Task: estimate the PET-MAD-S 1.6 (machine-learned potential) result for LiSbTe₂ in R3m.
Answer: V/N 35.9 A^3/atom

Task: estimate the DFT-r2SCAN result for NiAs-type rhodium monotelluride.
Answer: V/N 20.0 A^3/atom
Measurements on it find a volume of 19.51 Å³/atom (diffraction).

Q: What does PET-OMAD-S (machine-learned potential) give for greenockite (cadmium sulphide) (-1.2% [0001] uniaxial strain)?
A: The V/N is 24.7 A^3/atom.
Experimentally, unstrained CdS (P63mc) has a volume of 25.12 Å³/atom (diffraction).

Q: What does PET-MAD-S 1.6 (machine-learned potential) give for Ga₂AlP₃ in P6₃mc?
A: The V/N is 20.4 A^3/atom.

Task: estimate the DFT-r2SCAN result for Pb2ZrTiO6 in P4/mmm (started as Cmmm).
Answer: V/N 13.3 A^3/atom

Q: What does PET-MAD-S 1.6+D3(BJ) (machine-learned potential) give for Ca₂PbSnF₈ in P4mm?
A: The V/N is 14.9 A^3/atom.

Q: What does PBE+D3(BJ) give for MgGeO₃ (magnesium metagermanate) in P4mm (at a pressure of 0.5 GPa)?
A: The V/N is 11.3 A^3/atom.
Experiment gives MgGeO3 (C2/c) at ambient pressure a volume of 10.88 Å³/atom (293 K, diffraction).

Q: What does DFT-PBE give for monoclinic aluminium niobate (+1% [100] uniaxial strain)?
A: The V/N is 12.1 A^3/atom.

Task: estimate the DFT-PBE result for AlBN2 in R3m.
Answer: V/N 8.3 A^3/atom

Q: What does PET-MAD-S 1.6 (machine-learned potential) give for ZrN (zirconium mononitride) in P6₃/mmc (+1.5% biaxial strain parallel to (0001))?
A: The V/N is 12.3 A^3/atom.
Experiment gives unstrained ZrN (Fm-3m) a volume of 11.99 Å³/atom (diffraction).

Task: estimate the PET-OMat-S (machine-learned potential) result for AuBiS2 in Amm2.
Answer: V/N 22.3 A^3/atom

Q: What does DFT-PBE give for B2 LaMg?
A: The V/N is 31.1 A^3/atom.
Measurements on it find a volume of 31.05 Å³/atom (diffraction).

Q: What does MACE-MPA-0+D3(BJ) (machine-learned potential) give for TiSiO4 in P2 (-1.5% biaxial strain in the (001) plane)?
A: The V/N is 14.7 A^3/atom.

Q: What does PET-OMat-S (machine-learned potential) give for SnO2 in P42/nmc?
A: The V/N is 11.9 A^3/atom.
As measured, SnO2 (P42/mnm) has a volume of 11.91 Å³/atom (diffraction).

Q: What does DFT-PBEsol give for Li2Sr2CTe in Pmn21 (-1.6% uniaxial strain along [100])?
A: The V/N is 21.6 A^3/atom.

Q: What does optB88-vdW give for CoVSi2 in Pmmm?
A: The V/N is 12.1 A^3/atom.

Task: estimate the PBE+U result for CdCoVO₄ in Pmmn.
Answer: V/N 12.3 A^3/atom

Q: What does LAK give for HfTi₂Ni₂Si₃ in Pm?
A: The V/N is 14.9 A^3/atom.

Task: estimate the DFT-r2SCAN result for pyrite-type palladium diselenide (+0.75% biaxial strain parallel to (110)).
Answer: V/N 20.3 A^3/atom
In experiments on unstrained PdSe2 (Pbca), the volume is 21.20 Å³/atom (diffraction).

Task: estimate the PET-MAD-S 1.6 (machine-learned potential) result for Al₂GaP₃ in Cc (+3% biaxial strain parallel to (001)).
Answer: V/N 21.4 A^3/atom

Q: What does CHGNet 0.3.0 (machine-learned potential) give for ordered PbS₀.₅Se₀.₅ in P4/nmm (-2.4% [001] uniaxial strain)?
A: The V/N is 28.8 A^3/atom.

Task: estimate the DFT-r2SCAN result for PdPtBiI in P3m1.
Answer: V/N 23.6 A^3/atom

Task: estimate the PET-OMat-S (machine-learned potential) result for Ga8P7As in F-43m (+1.5% biaxial strain in the (111) plane).
Answer: V/N 21.7 A^3/atom

Task: estimate the GFN1-xTB (tight binding) result for WSSe in P-6m2 (at a pressure of 3 GPa).
Answer: V/N 17.1 A^3/atom